Computed values

When Ba2GeSe4 (P21/m) is calculated with G0W0 with spin-orbit coupling, the computed band gap is 2.89 eV. We ran r²SCAN+rVV10 on AuAlTe2 (I-42d) and found that its bulk modulus K is 59 GPa. We ran DFT (r2SCAN) on TaZn (Fd-3m) and found that its mass density is 13.10 g cm⁻³, its energy above the lowest-energy combination of other phases is 112 meV per atom, its atomization energy per atom is 4.75 eV atom⁻¹ and its density of states at the Fermi energy is 0.46 per eV per atom. When Li3Si (Fm-3m) is calculated with DFT (PBE), the magnetic moment per atom is 0.00 μB/atom. Measurements on PbI2 (P-3m1) find a density of 6.16 g/cm³ (specific gravity) and a cohesive energy of 1.97 eV per atom. We ran r²SCAN+rVV10 on lead(II) iodide (PbI2) (Fm-3m) and found that its mass density is 6.31 g cm⁻³ and its atomization energy per atom is 2.62 eV atom⁻¹. We ran DFT (r2SCAN) on Mo2Si2N5 (P63/mmc) and found that its mass density is 5.66 g cm⁻³, its atomization energy per atom is 5.89 eV atom⁻¹ and its density of states at the Fermi energy is 0.12 per eV per atom. In experiments on Pb2CoTeO6 (Fm-3m), the volume is 12.82 Å³/atom (diffraction). We ran r²SCAN+U on Pb2CoTeO6 (R-3) and found that its mean atomic volume is 12.9 Å3/atom. As measured, AgBiTe2 (rocksalt (B1), Fm-3m) has a band gap of 0.3 eV. When silver bismuth telluride (AgBiTe2) (P2/m) is calculated with r²SCAN+rVV10, the computed minimum vertical gap between the valence and conduction bands is 0.88 eV. When CaBe4O5 (Cmc21) is calculated with DFT (r2SCAN), the magnetic moment per atom is 0.00 μB/atom. When K2Ag4O3 (Imma) is calculated with DFT (r2SCAN), the ΔE_f is -0.60 eV atom⁻¹. When Ta2Mo3 (I4/mmm) (NM calculation) is calculated with r²SCAN+rVV10, the mass density is 13.22 g cm⁻³, the atomization energy per atom is 7.14 eV atom⁻¹ and the density of states at the Fermi energy is 0.548 per eV per atom. When TlSbO3 (P-31c) is calculated with r²SCAN+rVV10, the bulk modulus K is 43 GPa. Measurements on YAs (Fm-3m) find a density of 5.59 g/cm³ (298 K) and a cohesive energy of 1043 kJ/mol (heats of formation). We ran DFT (r2SCAN) on rocksalt yttrium arsenide and found that its mass density is 5.51 g cm⁻³, its atomization energy per atom is 5.31 eV atom⁻¹ and its density of states at the Fermi energy is 0.08 per eV per atom. When Mg2In2Te2Se3 (C2) is calculated with HSE06+D3, the magnetic moment per atom is 0.00 μB/atom. When Sr2Mn2RhSb4 (P4mm) is calculated with DFT (r2SCAN), the magnetic moment per atom is 0.00 μB/atom. We ran DFT (r2SCAN) on YCoH3 (Cmcm) and found that its mass density is 5.37 g cm⁻³ and its atomization energy per atom is 3.72 eV atom⁻¹.